Calculated properties

HSE run on magnesium telluride (#136) finished: theoretical minimum direct band gap = 3.277 eV; vs observed: MgTe (F-43m): band gap 3.6 eV
GW (G0W0 from r2SCAN) run on Sc4ZnP4S (#160) finished: theoretical minimum direct band gap = 2.304 eV
HSE run on beryllium oxide (#176) finished: theoretical minimum direct band gap = 8.250 eV; vs observed: BeO (P63mc): band gap 10.6 eV
HSEsol run on cubic ruthenium ditelluride, at a pressure of 1 GPa finished: theoretical minimum direct band gap = 0.970 eV
DFT-LDA run on Mg4CdSe5 (R3m) finished: theoretical minimum direct band gap = 1.485 eV
HSE run on ordered Sc0.5In0.25Ga0.25N (#65), biaxially strained by +2.4% in the (100) plane finished: theoretical minimum direct band gap = 1.225 eV
DD-PBE0 run on Rb6Te2SeS (P3) finished: theoretical minimum direct band gap = 3.651 eV
HISS run on AcCsTeSe (#160), ε_[11-20] = +1%, uniaxial finished: theoretical minimum direct band gap = 3.304 eV
HSE run on ZrSiC2 (#156), biaxially strained by -2.4% in the (0001) plane finished: theoretical minimum direct band gap = 0.997 eV
evGW0@PBEsol run on lithium orthoniobate (#139), at a pressure of 3 GPa finished: theoretical minimum direct band gap = 3.222 eV
HSE run on Al2B3N5 (#160), at a pressure of 10 GPa finished: theoretical minimum direct band gap = 5.121 eV
DD-r2SCANH run on AgYSrSe3 (#63) finished: theoretical minimum direct band gap = 2.821 eV
SCAN run on LuBa2AsO6 (#225) finished: theoretical minimum direct band gap = 3.635 eV
B3PW91 run on CdTlPSe (R3m) finished: theoretical minimum direct band gap = 0.583 eV
HSE run on CoLaPoO6 (#149), biaxially strained by +4.5% in the (0001) plane finished: theoretical minimum direct band gap = 2.748 eV
RS-DDH run on InAl3P2As2 (Pmm2), on the lattice of GaAl3P2As2 finished: theoretical minimum direct band gap = 2.001 eV